PET-OMat-S (machine-learned potential) predicts that purple plague (AuAl₂) (+1.6% axial strain in the [001] direction) (remark: without LO-TO splitting) has a top optical phonon of 239 cm-1.
PBE gives Ti4GeSi (P-6m2) (remark: without LO-TO splitting) a top optical phonon of 346 cm-1.
PBE gives a 2D slab of GeAsSe (remark: without LO-TO splitting) a top optical phonon of 314 cm-1.
PET-OMAD-S (machine-learned potential) predicts that GaAlNP (R3m) (remark: without LO-TO splitting) has a top optical phonon of 536 cm-1.
PBE predicts that SnSi₄Ge₅ (I-4m2) (remark: without LO-TO splitting) has a top optical phonon of 385 cm-1.
PBE predicts that WMoO₆ (Amm2) (at 4.5 gigapascals) (remark: without LO-TO splitting) has a top optical phonon of 973 cm-1.
PET-MAD-S 1.6 (machine-learned potential) predicts that Au₂PbGeSe₄ (I-4) (remark: without LO-TO splitting) has a top optical phonon of 234 cm-1.
PET-OMat-S (machine-learned potential) gives Ni₆GeSi₅ (Pmm2) (remark: doubtful: it relaxed to a cell whose proportions differ from the given one's by over 8%; without LO-TO splitting) a top optical phonon of 410 cm-1.
PBE+D3(BJ) gives CdPbS₂ (P3m1) (remark: without LO-TO splitting) a top optical phonon of 270 cm-1.
SevenNet-l3i5 (machine-learned potential) gives HfZr₄O₁₀ (I4/m) (+1% (100) biaxial strain) (remark: without LO-TO splitting) a top optical phonon of 615 cm-1.
PET-MAD-S 1.6 (machine-learned potential) predicts that sodium tetrachloroindate (R-3m) (remark: without LO-TO splitting) has a top optical phonon of 322 cm-1.
PET-OMAD-S (machine-learned potential) gives molybdenum mononitride (P6₃/mmc) (-0.8% (0001) biaxial strain) (remark: without LO-TO splitting) a top optical phonon of 626 cm-1.
PBE+D3(BJ) predicts that SnSeTe (P6₃mc) (in the unit cell of MoSeTe) (remark: without LO-TO splitting) has a top optical phonon of 179 cm-1.
PBEsol gives β′-AuZn (remark: without LO-TO splitting) a top optical phonon of 143 cm-1.
PET-MAD-S 1.6 (machine-learned potential) gives InGaAlSb₃ (Imm2) (remark: without LO-TO splitting) a top optical phonon of 317 cm-1.
PET-OMat-S (machine-learned potential) gives NiAl (P4/mmm) (on the lattice of TiAl) (remark: without LO-TO splitting) a top optical phonon of 93 cm-1.
PBEsol predicts that AgYO₂ (P6₃/mmc) (-1.5% (11-20) biaxial strain, out-of-plane dimension fixed) (remark: without LO-TO splitting) has a top optical phonon of 688 cm-1.
MACE-MPA-0 (machine-learned potential) predicts that SnSiSe₄ (F-43m) (remark: without LO-TO splitting) has a top optical phonon of 310 cm-1.
SevenNet-l3i5 (machine-learned potential) predicts that Mg₃Cu₂O₅ (I4/mmm) (remark: without LO-TO splitting) has a top optical phonon of 543 cm-1.
PET-OMat-S (machine-learned potential) predicts that titanium dioxide (P6₂22) (in the unit cell of GeO₂) (remark: without LO-TO splitting) has a top optical phonon of 1093 cm-1. Experiment gives unstrained TiO2 (rutile, P42/mnm) a highest zone-centre phonon of 826 cm⁻¹ (Raman-active B2g mode).
PBE+D3(BJ) predicts that potassium iodide (P6₃/mmc) (at 3 gigapascals) (remark: without LO-TO splitting) has a top optical phonon of 177 cm-1. In the lab, KI (Fm-3m) shows a highest zone-centre phonon of 101 cm⁻¹ (film, far-infrared transmission).
PBEsol gives Ga₃P₂As (P3m1) (at 6 gigapascals) (remark: without LO-TO splitting) a top optical phonon of 395 cm-1.
SevenNet-l3i5 (machine-learned potential) predicts that Hg₃Al₂S₆ (R3) (remark: without LO-TO splitting) has a top optical phonon of 425 cm-1.
PET-MAD-S 1.6 (machine-learned potential) gives HfZrN₂ (P4/mmm) (+0.8% (001) biaxial strain) (remark: without LO-TO splitting) a top optical phonon of 494 cm-1.
PET-OMat-S (machine-learned potential) gives Ta₂SiN (P4/mmm) (remark: without LO-TO splitting) a top optical phonon of 491 cm-1.
PBE+D3(BJ) gives 2H-WSSe (P6₃mc) ([1-100]–[11-20] shear strain: +4.5%) (remark: without LO-TO splitting) a top optical phonon of 417 cm-1. When WSSe (P3m1) is measured, the highest zone-centre phonon is 422 cm⁻¹ (film, 1 layer, 10 K, Raman).
SevenNet-0 (machine-learned potential) gives BaPbZr₂O₆ (Pmm2) (remark: without LO-TO splitting) a top optical phonon of 679 cm-1.
PBEsol gives ScOCl (P4/nmm) (remark: without LO-TO splitting) a top optical phonon of 620 cm-1.
MACE-MPA-0 (machine-learned potential) predicts that hafnium germanate (Pmmn) (remark: doubtful: it relaxed to a cell whose proportions differ from the given one's by over 8%; without LO-TO splitting) has a top optical phonon of 726 cm-1.
GFN1-xTB (tight binding) gives Si₇Ge₄Sn₃ (Cm) (remark: without LO-TO splitting) a top optical phonon of 467 cm-1.
PBE gives GaAlN2 (P3m1) (remark: without LO-TO splitting) a top optical phonon of 685 cm-1.
Stillinger-Weber (force field) gives a 2D slab of Mo₂SeS₃ (-1.6% equibiaxial in-plane strain) (remark: without LO-TO splitting) a top optical phonon of 497 cm-1.